{"compound": "ordered In₀.₅Al₀.₅P₀.₇₅Sb₀.₂₅", "space_group": "Cm, no. 8", "system": "on the lattice of In2Al2As3Sb", "method": "SevenNet-l3i5 (machine-learned potential)", "remark": "without LO-TO splitting", "ω_max(Γ) [1/cm]": 360}
{"compound": "LiHg₂BSe₄", "space_group": "I4̄, no. 82", "system": "+3% biaxial strain in the (001) plane, other dimensions held", "method": "PET-MAD-S 1.6 (machine-learned potential)", "remark": "without LO-TO splitting", "ω_max(Γ) [1/cm]": 506}
{"compound": "ordered Ga₀.₇₅Al₀.₂₅P₀.₅Sb₀.₅", "space_group": "Cmm2, no. 35", "system": "+4.5% uniaxial strain along [001]", "method": "DFT (PBEsol)", "remark": "without LO-TO splitting", "ω_max(Γ) [1/cm]": 378}
{"compound": "B5P3BiSb", "space_group": "R3m", "method": "PET-OMat-S (machine-learned potential)", "remark": "without LO-TO splitting", "ω_max(Γ) [1/cm]": 772}
{"compound": "ordered In₀.₇₅Al₀.₂₅P₀.₅As₀.₅", "space_group": "C2, no. 5", "method": "DFT (PBEsol)", "remark": "without LO-TO splitting", "ω_max(Γ) [1/cm]": 407}
{"compound": "4H-Ag", "space_group": "P63/mmc", "method": "HSE06 hybrid DFT", "remark": "without LO-TO splitting", "ω_max(Γ) [1/cm]": 151}
{"compound": "BaLuO₆Br", "space_group": "P312, no. 149", "system": "at 3 GPa", "method": "r2SCAN meta-GGA", "remark": "without LO-TO splitting", "ω_max(Γ) [1/cm]": 652}
{"compound": "Pt2Pd3", "space_group": "I4/mmm", "system": "+1.5% biaxial strain in the (110) plane, other dimensions held", "method": "SevenNet-l3i5 (machine-learned potential)", "remark": "without LO-TO splitting", "ω_max(Γ) [1/cm]": 156}
{"compound": "InGa₃N₃As", "space_group": "Cm, no. 8", "system": "+3% biaxial strain in the (010) plane", "method": "DFT (PBEsol)", "remark": "without LO-TO splitting", "ω_max(Γ) [1/cm]": 557}
{"compound": "Si₄CGe₃", "space_group": "Amm2, no. 38", "method": "r2SCAN meta-GGA", "remark": "without LO-TO splitting", "ω_max(Γ) [1/cm]": 642}
{"compound": "TiCr3", "space_group": "Immm", "method": "r2SCAN meta-GGA", "remark": "without LO-TO splitting", "ω_max(Γ) [1/cm]": 355}
{"compound": "tin indium oxide Sn₃InO", "space_group": "Pm3̄m, no. 221", "system": "-2% biaxial strain in the (001) plane", "method": "SevenNet-l3i5 (machine-learned potential)", "remark": "without LO-TO splitting", "ω_max(Γ) [1/cm]": 93}
{"compound": "Ba2RuRhSi2", "space_group": "P-4m2", "method": "PET-MAD-S 1.6 (machine-learned potential)", "remark": "without LO-TO splitting", "ω_max(Γ) [1/cm]": 344}
{"compound": "PbAs₂S₄", "space_group": "R3̄m, no. 166", "method": "rVV10", "remark": "without LO-TO splitting", "ω_max(Γ) [1/cm]": 282}
{"compound": "NiAs-type barium oxide", "space_group": "P6₃/mmc, no. 194", "system": "-1% biaxial strain in the (10-10) plane", "method": "AM05", "remark": "without LO-TO splitting", "ω_max(Γ) [1/cm]": 433, "experiment": "unstrained BaO (Fm-3m): highest zone-centre phonon = 146 cm⁻¹ (infrared TO mode)"}
{"compound": "Ba-Cu-In compound BaCu₂In", "space_group": "R3̄m, no. 166", "method": "PET-OMat-S (machine-learned potential)", "remark": "without LO-TO splitting", "ω_max(Γ) [1/cm]": 178}
{"compound": "ordered In₀.₂Al₀.₈Sb₀.₂As₀.₈", "space_group": "R3m, no. 160", "system": "-0.5% biaxial strain in the (11-20) plane", "method": "r2SCAN meta-GGA", "remark": "without LO-TO splitting", "ω_max(Γ) [1/cm]": 383}
{"compound": "Hf-Mn-V-Pt compound Hf₂MnVPt₄", "space_group": "Cmmm, no. 65", "system": "on the lattice of Mo2MnVPt4", "method": "PET-OMat-S (machine-learned potential)", "remark": "without LO-TO splitting", "ω_max(Γ) [1/cm]": 274}
{"compound": "Ge₂S₃", "space_group": "R3̄, no. 148", "method": "r2SCAN+rVV10", "remark": "without LO-TO splitting", "ω_max(Γ) [1/cm]": 314}
{"compound": "cesium potassium iodide CsK₂I₃", "space_group": "P3̄m1, no. 164", "system": "on the lattice of RbK2I3", "method": "r2SCAN meta-GGA", "remark": "without LO-TO splitting", "ω_max(Γ) [1/cm]": 132}
{"compound": "InPOS₃", "space_group": "P1, no. 1", "method": "MACE-MPA-0 (machine-learned potential)", "remark": "without LO-TO splitting", "ω_max(Γ) [1/cm]": 958}
{"compound": "Al-Sc-Ru compound AlSc₃Ru₂", "space_group": "P4/mmm, no. 123", "method": "PET-OMat-S (machine-learned potential)", "remark": "without LO-TO splitting", "ω_max(Γ) [1/cm]": 306}
{"compound": "Lu3CuO6", "space_group": "P-1", "system": "+3% uniaxial strain along [100]", "method": "r2SCAN meta-GGA", "remark": "without LO-TO splitting", "ω_max(Γ) [1/cm]": 644}
{"compound": "calcium magnesium rhodium germanide CaMgRh₂Ge₂", "space_group": "P3̄m1, no. 164", "method": "DFT (PBEsol)", "remark": "without LO-TO splitting", "ω_max(Γ) [1/cm]": 335}